[r2SCAN+D4] orthorhombic LaSb₃Se₆ (space group Pmc2₁): volume = 28 Å³ per atom
[r²SCAN] rhombohedral PdPb₂TeO₆ (space group R3̄): volume = 14 Å³ per atom
[GGA-PBE] hexagonal tin monoxide (SnO) (space group P6₃/m): volume = 22 Å³ per atom [experiment: SnO (P4/nmm): volume 17.46 Å³/atom (diffraction)]
[r²SCAN] rhombohedral Re₃Na₅O₁₂ (space group R3̄): volume = 12 Å³ per atom
[r²SCAN] EuCl2 (space group Pnma): volume = 25 Å³ per atom
[r²SCAN] tetragonal Ni₄Nb₅P₄ (space group I4/m): volume = 13 Å³ per atom
[HSE06+D3] trigonal strontium iodate (Sr(IO₃)₂) (space group P3̄): volume = 16 Å³ per atom [experiment: Sr(IO3)2 (P-1): volume 16.06 Å³/atom (296 K, diffraction)]
[r²SCAN] K3AsS4 (space group I-43m): volume = 28 Å³ per atom
[GGA-PBE] Ti2CS (space group P63/mmc): volume = 13 Å³ per atom [experiment: volume 12.49 Å³/atom (diffraction)]
[GGA-PBE] orthorhombic LiRbO (space group Pnma): volume = 18 Å³ per atom [experiment: volume 17.11 Å³/atom (diffraction)]
[r2SCAN+rVV10] tetragonal ZnHgSiS₄ (space group I4̄): volume = 22 Å³ per atom
[r2SCAN+rVV10] tetragonal SnZn₃Cs₂As₄ (space group P4₂/mcm): volume = 27 Å³ per atom